Simulation summary

1. Ni₆IrCu [Cmmm, #65]: DFT (r2SCAN) calculated band gap 0.0 eV
2. ScHfTaO₆ [P4₂nm, #102]: hybrid DFT (HSE06) calculated band gap 5.1 eV
3. Mg₃ZnTe₄ [P4̄3m, #215]: hybrid DFT (HSE06) calculated band gap 2.8 eV
4. Ba₃IrO₆ [R3̄c, #167]: hybrid DFT (HSE06) calculated band gap 2.3 eV
5. Cd₂ZnBeTe₄ [I4̄2m, #121]: HSE06+D3 calculated band gap 2.3 eV
6. 33R-SiC [R3m, #160]: hybrid DFT (HSE06) calculated band gap 3.3 eV [measured: band gap 3.0 eV (33R, 4.2 K)]
7. TiO2-II [Pbcn]: hybrid DFT (HSE06) calculated band gap 4.2 eV [measured: TiO2 (Pbcn): band gap 3.18 eV (powder, nanostructure, valence-loss EELS and UV-VIS diffuse reflectance)]
8. LaY₃Se₄ [P6₃/mmc, #194]: hybrid DFT (HSE06) calculated band gap 0.0 eV
9. Mg₄In₄SiTe₁₂ [C2, #5]: hybrid DFT (HSE06) calculated band gap 1.5 eV
10. ScSBr [R3m, #160]: HSE06+D3 calculated band gap 3.4 eV
11. Sr₁₆Ca₈Ti₂₃TeO₇₂ [P1, #1]: hybrid DFT (HSE06) calculated band gap 2.0 eV
12. Zn2ZrTiN4 [Pc]: hybrid DFT (HSE06) calculated band gap 3.6 eV
13. Ba₂₄SbN₇F₂₄ [Cm, #8]: r2SCANh calculated band gap 2.0 eV
14. Ag2GaBO4 [I-4]: DFT (r2SCAN) calculated band gap 0.9 eV
15. Ca₄SiTe₂ [I4̄2d, #122]: hybrid DFT (HSE06) calculated band gap 1.6 eV
16. CuHg₂AlTe₄ [I4̄, #82]: hybrid DFT (HSE06) calculated band gap 1.0 eV